Within r²SCAN+DMFT at 600 K with a fixed double counting, paramagnetic, the Rh-Fe-Ga compound Rh<sub>2</sub>FeGa (space group Fm-3m) (double counting: fixed, bands: r2scan, kelvin: 600) is found to have a gap in the paramagnetic DMFT spectral function of 0.0 eV, a largest long-lived local moment along one axis in paramagnetic DMFT of 2.98 μB and a largest DMFT instantaneous on-site magnetic moment (z component) of 3.12 μB.
thortveitite-type Mn<sub>2</sub>As<sub>2</sub>O<sub>7</sub> was studied in the RPA on the spins' coupling (on r²SCAN+U's orbitals) (remark: too small to rank the orders), where its FM stabilisation energy in the random-phase approximation (RPA) equals -3 meV per magnetic atom.
Within r²SCAN+rVV10, B3 Li1 S6 Sr1(001) (space group Cc) is found to have a surface energy σ of 0.32 J m-2.
Within r²SCAN, BeSiP2 (space group I-42d) is found to have a theoretical energy band gap of 1.46 eV.
β-MgMoO4 (space group C2/m) was studied in evGW0, where its theoretical energy band gap equals 6.91 eV. In experiments on it, the band gap is 4.97 eV (single crystal, optical absorption edge).
Within r²SCAN, hafnium zirconium nitride (HfZrN) (space group P3m1) (without spin polarization) is found to have a theoretical energy band gap of 0.00 eV.
Within r²SCAN+U, strontium vanadium oxide (SrV<sub>8</sub>O<sub>20</sub>) (space group P1) (remark: the magnetic order is undecided) is found to have a magnetic moment of 0.07 μB per atom.
A (101) slab of Tb-Rh-Ga compound Tb<sub>2</sub>Rh<sub>3</sub>Ga<sub>5</sub> (space group Ibam) was studied in r²SCAN, where its surface energy σ equals 1.33 J m-2.
Within r²SCAN, Zr<sub>2</sub>PbC MAX phase is found to have a Fermi-level density of states normalized to its average on the fuller side of 0.804 and a mean DOS on the fuller side of the Fermi level of 0.51 per eV per atom.
zirconium tantalum nitride (ZrTa<sub>2</sub>N) (space group P4/nmm) was studied in r²SCAN, where its calculated density equals 12.59 g/cm³, its energy relative to the most stable decomposition products equals 36 meV per atom, its cohesive energy (E<sub>coh</sub>) equals 7.54 eV per atom and its total DOS at the Fermi energy equals 0.62 per eV per atom.
rock salt ZnSe was studied in r²SCAN, where its calculated density equals 6.38 g/cm³, its cohesive energy (E<sub>coh</sub>) equals 2.53 eV per atom and its total DOS at the Fermi energy equals 0.23 per eV per atom. Experiment gives ZnSe (F-43m) a density of 5.26 g/cm³ (300 K) and a cohesive energy of 2.58 eV per atom (heats of formation).
the W-Cr compound W<sub>7</sub>Cr (space group Im-3m) was studied in r²SCAN, where its calculated density equals 17.99 g/cm³, its energy relative to the most stable decomposition products equals 77 meV per atom, its cohesive energy (E<sub>coh</sub>) equals 7.33 eV per atom and its total DOS at the Fermi energy equals 0.36 per eV per atom.
strontium copper oxide (SrCu<sub>2</sub>O<sub>3</sub>) (space group Cmmm) was studied in r²SCAN, where its theoretical smallest direct gap equals 1.34 eV and its theoretical band gap with SOC equals 1.02 eV.
Within r²SCAN+U+rVV10, H2 Ni1 O2 (space group P-3m1) is found to have an atomic volume of 7.6 Å³ per atom. In the lab, it shows a volume of 7.80 Å³/atom (293 K, diffraction).
Within r²SCAN+U, iron niobium oxide (FeNbO<sub>4</sub>) (space group C2/m) is found to have a compression modulus of 177 GPa.
Within r²SCAN+U, zinc nickel oxide (ZnNi<sub>2</sub>O<sub>4</sub>) (space group I4<sub>1</sub>/a) is found to have an atomic volume of 9.8 Å³ per atom.